With MACE-MPA-0+D3(BJ) (machine-learned potential), we obtain for a lead-on-indium substitution in InAlO3 (space group R32) (1 of 8 replaced) a substitution energy of 2.6 eV.
With PBE, we obtain for a thin (11-20)-oriented layer of Ga2AlP2Sb (approximately 8 Å thick, indexed in the unit cell of the ordered structure) a calculated VBM–CBM gap of 0.9 eV.
Calculations on a neutral gold vacancy in Au2InGa2 (space group P63/mmc) (simulation box of 30 atoms) with r2SCAN yield an electronic density of states near the Fermi level (within about 0.4 eV) of 0.351 states/eV per atom.
With PBE+U, we obtain for a selenium-on-tellurium substitution in trirutile iron tellurate (1 of 4 replaced) (remark: not the ground state) an electronic density of states near the Fermi level (within about 0.4 eV) of 0.140 states/eV per atom, a spin polarization near EF of 52.08 %, a cell spin magnetic moment of 38.34 μ_B and a largest single-site spin moment (m_max) of 4.168 μ_B.
Calculations on CsPbBr2Cl (space group P4/mmm) with LDA (remark: doubtful) yield a mean high-frequency relative permittivity of 4.278 and an orientationally averaged refractive index in the long-wavelength limit of 2.068.
Calculations on a nanosheet of HfZrSe4 (space group C2/m) (2L) with HSE06@PBE yield an ionization potential of 5.9 eV.
Calculations on an iridium-on-iron substitution in ferroselite (iron diselenide) (1 of 8 replaced) with r2SCAN (remark: doubtful: the moment doesn't fit the electron count, so bands are partly filled on this k-mesh) yield a cell spin magnetic moment of 0.864 μ_B and a largest single-site spin moment (m_max) of 0.225 μ_B.
Calculations on a LiAg2(001) slab (space group P2/m) (13.5 Å thick layer) with optB86b-vdW yield an electronic density of states near the Fermi level (within about 0.2 eV) of 0.309 states/eV per atom.
With PBEsol, we obtain for W substituting for Mo in Mg2MoN2Cl (space group P-6m2) (1 in 4) an a-axis lattice constant of 3.059 Å, a length of lattice vector c of 9.665 Å, an average distance from the impurity site to the 6 nearest atoms of 2.176 Å and a volumetric strain based on volume per atom of 0.009 %.
Calculations on WMoN2 (space group P-3m1) with PBEsol (remark: without LO-TO splitting) yield an ω_max(Γ) of 633 1/cm.
Calculations on Rh substituting for Pt in TiPtSe2Te2 (space group P-3m1) (1 in 4) with r2SCAN+D3(BJ) yield a substitution energy of -0.1 eV.
Calculations on BiSbCr2O6 (space group R3) with PBE yield a crystal density of 6.865 g/cm3, a ⟨dNN⟩ of 2.087 Å, an a-axis lattice constant of 5.561 Å, a length of lattice vector c of 14.38 Å, a mean bond length at the Bi site for 6-fold coordination of 2.409 Å and a mean bond length at the Sb site for 6-fold coordination of 2.304 Å.
In experiments on Ta2C (P-3m1), the formation enthalpy is -200 kJ/mol (give or take 0.033, derived from data at 1,740 to 1,900 K, at 298 K, from equilibrium pressures of CO). With r2SCAN, we obtain for anti-CdI2-type tantalum hemicarbide a formation energy of -0.7 eV/atom.
With PET-OMat-S (machine-learned potential), we obtain for Al5InGa2N6As2 (space group Imm2) a speed of sound (longitudinal, polycrystalline) of 6.576 km/s, a transverse acoustic velocity vT in polycrystalline form of 3.611 km/s and a ΘD (elastic) of 495.5 K.
In experiments on MgO (Fm-3m), the electron affinity is 1.2 eV. Calculations on a wurtzite magnesium oxide(10-10) slab (5.7 Å thick layer) with LDA yield an electron affinity (EA) of 3.0 eV.
In experiments on TiC (Fm-3m), the mean surface energy is 1.19 J/m² (face). Calculations on a B3 titanium carbide(110) slab (11.7 Å thick layer) with PBEsol (remark: doubtful: it includes the strain energy of another functional's geometry) yield a surface energy σ of 2.0 J m⁻².